Simulation summary

PBEsol gives orthorhombic Cu3BrI2 (space group Imm2, orthorhombic) a calculated lowest direct band-gap energy E_dir of 0.895 eV.

HSE06+D3(BJ) predicts that SnWS3Se (space group R3m) has a calculated lowest direct band-gap energy E_dir of 1.627 eV.

HSEsol gives β-SnSe (remark: doubtful: the k-points may have missed a band edge, or a crossing of bands) a calculated lowest direct band-gap energy E_dir of 0.982 eV. As measured, SnSe (orthorhombic (GeS-type, Pnma)) has a smallest direct gap of 1.07 eV (single crystal, 20 K, photoreflectance).

PBEsol gives monoclinic Cu3PTe2S2 (space group Pc, monoclinic) (remark: doubtful: the gap is so narrow that the bands may be crossed or inverted) a calculated lowest direct band-gap energy E_dir of 0.346 eV.

PBEsol gives tetragonal Rb5CuO2Te (space group P4/mmm, tetragonal) a calculated lowest direct band-gap energy E_dir of 0.854 eV.

r2SCAN+D3(BJ) gives orthorhombic ScOF (space group Pmmn, orthorhombic) a calculated lowest direct band-gap energy E_dir of 5.138 eV.

r2SCAN+rVV10 predicts that monoclinic C5FeTe5 (space group C2/c, monoclinic) has a calculated lowest direct band-gap energy E_dir of 0.809 eV.

HSE06 predicts that monoclinic Pb6STe5 (space group C2/m, monoclinic) (+2% equibiaxial strain in (010)) has a calculated lowest direct band-gap energy E_dir of 1.170 eV.

HSE06 predicts that GeBi2S2Te2 (space group Pmm2) (at 0.5 GPa) has a calculated lowest direct band-gap energy E_dir of 0.255 eV.

evGW0@PBEsol predicts that monoclinic PbN3I (space group P2_1/m, monoclinic) has a calculated lowest direct band-gap energy E_dir of 3.530 eV and a median optical transition energy of 5.751 eV.

HSE06+D3(BJ) predicts that monoclinic C7H3F2P (space group P2_1/m, monoclinic) (remark: doubtful: the cell isn't fully relaxed) has a calculated lowest direct band-gap energy E_dir of 3.692 eV.

HSE06 predicts that rhombohedral Hg2Cd3S5 (space group R3m, rhombohedral) has a calculated lowest direct band-gap energy E_dir of 1.247 eV.

HSE06 predicts that InBiNb2O8 (space group I-4) has a calculated lowest direct band-gap energy E_dir of 4.225 eV and a direction-averaged hole mass mh (harmonic mean) of 1.491 m_e.

r2SCANh gives tetragonal PbZrN2 (space group I-42d, tetragonal) (in the BaZrN2 lattice) a calculated lowest direct band-gap energy E_dir of 1.613 eV.

vdW-DF-C09 gives monoclinic Cd4Mg3ZnS2Te6 (space group Cm, monoclinic) (+4.5% [010]/[100] shear strain) a calculated lowest direct band-gap energy E_dir of 0.968 eV.

HISS predicts that orthorhombic C13H9NSe (space group P2_12_12_1, orthorhombic) has a calculated lowest direct band-gap energy E_dir of 3.476 eV.